DFT results

[DFT (PBEsol)] FeIn (Pm-3m): magnetization M = 1.00 Bohr magnetons per atom
[r2SCAN+SOC] Pb1 V1 Zr1 (I4/mmm): cell volume per atom = 20.3 Å^3/atom
[HSE12s] Ba2 Ca1 Sb2 (P-3m1), with the lattice vectors of Ba2SrSb2: calculated energy gap = 0.64 eV
[vdW-DF-C09] Ca2 H5 Ir1 (I4mm): calculated E_g^dir = 0.794 eV
[HSE06 hybrid DFT] Al1 Ba2 Bi1 O6 (Fm-3m): formation energy per atom = -2.24 eV/atom
[PET-OMat-S (machine-learned potential)] Ta3NbPt (Cm): bulk modulus B_0 = 202 GPa
[r2SCAN meta-GGA] Ca1 N4 Sr1 (C2), -1% axial strain in the [010] direction (remark: without LO-TO splitting): highest phonon wavenumber at q = 0 (without LO–TO splitting) = 1603 1/cm
[BEEF-vdW] hexagonal-diamond Ge (P63/mmc), shear strain of +4.5% between the [0001] and [11-20] directions: lowest zone-center optical phonon frequency (negative if imaginary) = 59.47 1/cm
[rVV10] SeOF2 (P1), at 1 GPa: cell parameter a = 3.683 Å, b = 4.392 Å, cell parameter along the c axis = 4.676 Å, density ρ = 3.532 g cm⁻³, mean nearest-neighbour distance = 1.721 Å, d_min(O–first shell) = 1.618 Å
[SevenNet-0+D3(BJ) (machine-learned potential)] luzonite Ga3AlAs4 (P-43m): cell volume per atom = 22.9 Å^3/atom
[DFT (PBEsol)] As1 O6 Pb1 V1 (P312): second-order elastic constant C13 = 61.04 GPa, second-order elastic constant C33 = 116.8 GPa, second-order elastic constant C44 = 42.81 GPa, Poisson's ratio (Voigt–Reuss–Hill average) = 0.320, longitudinal wave velocity of the polycrystalline aggregate = 5.239 km s⁻¹, transverse elastic wave velocity in the polycrystal = 2.694 km s⁻¹
[evGW0@r2SCAN] Ba2 Li2 S5 Zr1 (C2/m), under biaxial strain of +1% in the (001) plane: calculated energy gap = 2.49 eV
[DFT-LDA] hcp Co (P63/mmc), shear strain of +1.5% between the [1-100] and [0001] directions: average DOS within approximately ±0.2 eV of the Fermi level = 0.821 states/eV per atom, ⟨v_F⟩ = 3.623 10⁵ m/s, spin polarization around the Fermi energy = -63.61 %, maximum site-projected spin moment = 1.605 μB, strain energy E_s = 0.843 meV per atom, shear component of the stress tensor = 1.786 GPa [observed: unstrained Co (P63/mmc): ordered moment 1.71 μB (powder, for Co)]
[DFT (PBEsol)] Mo1 O6 Zn3 (R3), under biaxial strain of -1% in the (0001) plane: cell volume per atom = 10.6 Å^3/atom
[DFT (PBEsol)] S1 Se4 Zn5 (I-4): m_e* = 0.11 m0
[N12] Al1 In2 N3 (P3m1), -0.5% axial strain in the [0001] direction: cell volume per atom = 13.5 Å^3/atom
[DFT-LDA] Sc2InN3 (I4/mmm), +0.75% biaxial strain in the (001) plane: strain energy E_s = 1.462 meV per atom, average in-plane stress (tensile positive) = 3.091 GPa
[r2SCAN meta-GGA] Mg2 Pb2 S5 Sn1 (R3m), at p = 2 GPa: cell parameter a = 3.924 Å, cell parameter along the c axis = 49.45 Å, density ρ = 5.604 g cm⁻³, mean nearest-neighbour distance = 2.744 Å, d_min(Pb–first shell) = 2.914 Å, maximum first-shell bond length around lead = 2.946 Å
[HSE06 hybrid DFT] Hf1 Si4 Ti2 Zr1 (Pm): calculated energy gap = 0.00 eV
[r2SCAN+D3(BJ)-ATM] B2 Ga1 Rh2 (I4/mmm): cell volume per atom = 11.0 Å^3/atom
[HSE06 hybrid DFT] Bi3 Cs3 S1 Se3 Te2 (Cm): density ρ = 5.954 g cm⁻³, mean nearest-neighbour distance = 3.059 Å, cell parameter a = 7.643 Å, b = 13.30 Å, cell parameter along the c axis = 8.907 Å, angle between the a and c axes of the conventional cell = 107.2 °
[r2SCAN meta-GGA] Lu2 O7 Pb2 (Fd-3m), with the lattice vectors of Lu2Sn2O7: lowest zone-center optical phonon frequency (negative if imaginary) = 72.75 1/cm, direction-averaged optical dielectric constant = 4.984, static refractive index n(0) averaged over directions = 2.233, signed birefringence (n_ε − n_ω) = 0.000
[MACE-MPA-0 (machine-learned potential)] Al2 C1 Te1 (P-4m2) (remark: doubtful: it relaxed to a cell whose proportions differ from the given one's by over 8%): VRH shear modulus G = 21.86 GPa, aggregate Young's modulus Y (VRH) = 60.49 GPa, second-order elastic constant C11 = 124.3 GPa, second-order elastic constant C12 = 59.10 GPa, second-order elastic constant C13 = 70.46 GPa, second-order elastic constant C33 = 131.3 GPa
[DFT (PBEsol)] Cd1 O2 S2 Zn3 (C2): formation energy per atom = -1.02 eV/atom